Computed values

1. hexagonal lutetium niobium selenide LuNbSe₄ (space group P6̄m2), under biaxial strain of +1% in the (0001) plane: PBE+D3(BJ) atomic volume 23.6 Å^3/atom
2. monoclinic ordered TiReSe₃.₅Te₀.₅ (space group Pm): PBE+D3(BJ) calculated density 7.681 g cm⁻³, mean nearest-neighbor separation 2.541 Å, a-axis lattice constant 6.013 Å, cell length b 3.287 Å, unit-cell parameter c 12.56 Å, cell angle beta (conventional cell) 90.17 degrees
3. trigonal Mg₃Cd₃SeTe₅ (space group P3m1): PET-MAD-S 1.6 (machine-learned potential) VRH shear modulus G 11.57 GPa, E_VRH 31.45 GPa, elastic modulus C11 52.54 GPa, elastic modulus C12 30.39 GPa, elastic modulus C13 26.65 GPa, elastic modulus C33 63.32 GPa
4. tetragonal gallium aluminum antimonide GaAl₂Sb₃ (space group I4̄m2): PBEsol bulk modulus B_0 53 GPa
5. TaVO5 (space group Pmm2): PBE electron effective mass 2.38 m0
6. hexagonal iron monoarsenide (space group P6₃/mmc): PET-OMat-S (machine-learned potential) (remark: not the ground state) atomic volume 14.2 Å^3/atom; vs measured: FeAs (Pnma): volume 13.81 Å³/atom (diffraction)
7. cubic SrTiO3 (space group Pm-3m), -0.8% biaxial strain in the (001) plane: HSE06 calculated band-gap energy 3.24 eV; vs measured: unstrained SrTiO3 (Pm-3m): band gap 3.2 eV (bulk)
8. GdZnTl (space group P63/mmc), -0.8% biaxial strain in the (0001) plane: SevenNet-0 (machine-learned potential) strain energy 0.675 meV atom⁻¹, mean in-plane normal stress in the tension-positive convention -0.566 GPa
9. TiSiO4 (space group I41md), at 6 GPa: rigid-ion Morse (force field) atomic volume 9.2 Å^3/atom
10. Ru8GeSi7 (space group Cm): MACE-MPA-0 (machine-learned potential) (remark: without LO-TO splitting) top zone-centre optical mode 383 cm^-1
11. AgSbO3 (space group Fd-3m): PBE VRH shear modulus G 61.16 GPa, E_VRH 157.4 GPa, elastic modulus C11 193.9 GPa, elastic modulus C12 87.88 GPa, elastic modulus C44 67.27 GPa, Voigt-Reuss-Hill Poisson ratio ν_VRH 0.287
12. trigonal Co₅Pd₃SiGe₃ (space group P3m1): MACE-MPA-0 (machine-learned potential) VRH shear modulus G 25.34 GPa, E_VRH 72.21 GPa, elastic modulus C11 249.1 GPa, elastic modulus C12 196.0 GPa, elastic modulus C13 120.2 GPa, elastic modulus C33 160.9 GPa
13. orthorhombic intermetallic WMoRu₅Ir (space group Amm2): PBEsol density of states within about 0.2 eV of the Fermi energy 0.844 states/eV per atom
14. orthorhombic Cu₂SiP₂Cl₂ (space group Fmm2): WC (remark: doubtful) hole effective mass (harmonic mean over directions) 0.450 m0
15. orthorhombic GaAl₂AsSb₂ (space group Imm2): PBEsol atomic volume 26.9 Å^3/atom
16. trigonal ordered NbS₁.₅Se₀.₅ (space group P3m1): PET-OMat-S (machine-learned potential) (remark: doubtful: it includes the strain energy of another functional's geometry) formation energy per atom -0.95 eV/atom